{"compound": "BaNb2O6", "space_group": "Pmma", "system": "+1.2% biaxial strain in the (001) plane", "method": "B3LYP", "computed energy band gap [eV]": 3.5, "experiment": "unstrained BaNb2O6 (C2221): band gap 3.84 eV (powder, diffuse reflectance)"}
{"compound": "Sc5AsSe4", "space_group": "#71", "method": "vdW-DF3-opt1", "computed energy band gap [eV]": 0.0}
{"compound": "CaPb2O5", "space_group": "#15", "method": "GGA-PBEsol", "computed energy band gap [eV]": 0.4}
{"compound": "NaLuAg2Cl6", "space_group": "#146", "system": "under 6 GPa", "method": "LDA (VWN)", "computed energy band gap [eV]": 2.6}
{"compound": "Hf3ScP2", "space_group": "#115", "method": "HSE", "computed energy band gap [eV]": 0.0}
{"compound": "ScInCS", "space_group": "#10", "system": "+1.5% strain along [001], no Poisson relaxation", "method": "r²SCAN", "computed energy band gap [eV]": 0.0}
{"compound": "PbSiCSn", "space_group": "#25", "system": "constrained to the GeSiCSn lattice", "method": "r²SCAN", "computed energy band gap [eV]": 0.0}
{"compound": "C15 NbCr2", "space_group": "#227", "method": "mBEEF", "computed energy band gap [eV]": 0.0}
{"compound": "TaNbN2", "space_group": "Imm2", "system": "-3% biaxial strain in the (001) plane", "method": "HSE06@PBE", "remark": "doubtful: the step to a band edge, which was taken from another method's bands, may not hold here", "computed energy band gap [eV]": 0.7}
{"compound": "ordered WFe3Si0.5Ge1.5", "space_group": "#107", "system": "biaxial ε∥ = +2.4%, (001) plane", "method": "MVS", "computed energy band gap [eV]": 0.0}
{"compound": "NiAgGa4", "space_group": "#123", "system": "under uniaxial strain of -3% in the [001] direction", "method": "BEEF-vdW", "computed energy band gap [eV]": 0.0}
{"compound": "CO2", "space_group": "Pbcn", "system": "at 1.5 GPa", "method": "SCAN0", "computed energy band gap [eV]": 9.5}
{"compound": "LiMg3Hf4Co6", "space_group": "Pm", "method": "HSE", "computed energy band gap [eV]": 0.0}
{"compound": "LiNbIrAl", "space_group": "F-43m", "method": "r²SCAN", "computed energy band gap [eV]": 0.3}
{"compound": "Li2BaGeO4", "space_group": "#121", "method": "PBEsol+D3(BJ)", "computed energy band gap [eV]": 3.8}
{"compound": "NbAs", "space_group": "#62", "method": "HSE12", "computed energy band gap [eV]": 0.0, "experiment": "NbAs (I41md): band gap 0 eV (metallic, no gap)"}
{"compound": "Cs2LiCoC6N6", "space_group": "#225", "method": "GGA-PBEsol", "computed energy band gap [eV]": 4.4}
{"compound": "UMn2Ge2", "space_group": "#139", "method": "HISS", "computed energy band gap [eV]": 0.0, "experiment": "band gap 0 eV (ThCr2Si2 type, a metal, no gap)"}
{"compound": "C7H3ClN2O2", "space_group": "#2", "system": "+1.6% strain along [010], no Poisson relaxation", "method": "HSE06+D3", "computed energy band gap [eV]": 3.9}
{"compound": "NaFe2Sb2", "space_group": "I4/mmm", "method": "GGA-PBEsol", "computed energy band gap [eV]": 0.0}
{"compound": "PbCdSe2", "space_group": "#156", "system": "under 8 GPa", "method": "GLLB-SC", "computed energy band gap [eV]": 1.1}
{"compound": "WTe2", "space_group": "#187", "system": "biaxial ε∥ = -1%, (0001) plane", "method": "HSE03", "computed energy band gap [eV]": 1.2, "experiment": "WTe2 (1T', 6-layer polytype): band gap 0.06 eV (quantum spin Hall monolayer on bilayer graphene/6H-SiC, scanning tunneling spectroscopy)"}
{"compound": "B11 TiAu", "space_group": "P4/nmm", "system": "+1.6% uniaxial strain along [001], other dimensions held", "method": "HSE", "computed energy band gap [eV]": 0.0}
{"compound": "NbAsO5", "space_group": "P4/nmm", "method": "GGA-PBEsol", "computed energy band gap [eV]": 3.3}
{"compound": "Y4AuAsSe2", "space_group": "P2/m", "method": "OFR2", "computed energy band gap [eV]": 0.0}
{"compound": "MnCo5Al6", "space_group": "#65", "method": "GGA-PBEsol", "computed energy band gap [eV]": 0.0}
{"compound": "C4H6N6Se3", "space_group": "#15", "method": "r²SCANh", "computed energy band gap [eV]": 2.0}
{"compound": "CoSCl", "space_group": "C2/m", "method": "rev-vdW-DF2", "computed energy band gap [eV]": 0.6}
{"compound": "FeIr6Al", "space_group": "#123", "system": "++− spin pattern", "method": "r²SCAN", "computed energy band gap [eV]": 0.0}
{"compound": "Ba4PtLi", "space_group": "#12", "method": "HSE", "computed energy band gap [eV]": 0.0}
{"compound": "Co3CuNi4", "space_group": "#8", "system": "(001) in-plane biaxial strain of +3%, no out-of-plane cell relaxation", "method": "HSE", "computed energy band gap [eV]": 0.0}
{"compound": "SrBiFeNbO6", "space_group": "#146", "system": "biaxial ε∥ = -0.75%, (0001) plane", "method": "PBE0-1/3", "computed energy band gap [eV]": 3.9}